Computed values

crystal & space group & system & experiment & theory & remark & average volume per atom [A^3/atom] \\
\hline
NiAs-type AlP & P63/mmc & at 2 GPa & - & MACE-MPA-0 (machine-learned potential) & - & 16 \\
D022 Pt$_3$V & No. 139 & (100) in-plane biaxial strain of +2% & unstrained Pt3V (I4/mmm): volume = 14.36 Å³/atom (diffraction) & MEAM (force field) & - & 15 \\
Al$_4$Mo & No. 87 & - & - & optB88-vdW & - & 15 \\
AuBaGaNi & No. 160 & - & - & r²SCAN & - & 24 \\
CaLuSSe & No. 160 & - & - & HSE12s & - & 22 \\
HMgPRa & No. 156 & (0001) in-plane biaxial strain of +0.5% & - & rVV10+SOC & - & 23 \\
Ca2STe & R3m & - & - & r²SCAN & - & 37 \\
MnIr3 & P4/mmm & +0.75% biaxial strain in the (110) plane & - & PBEsol & not the ground state & 14 \\
Be$_5$Zn & No. 216 & - & - & OFR2 & - & 9 \\
BaSn$_2$SrZn$_2$ & No. 164 & - & - & LDA & - & 28 \\
Ca$_2$SSe & No. 166 & - & - & LDA & - & 23 \\
Br$_3$Cl$_2$NbRb$_2$Se & No. 42 & - & - & HISS & - & 32 \\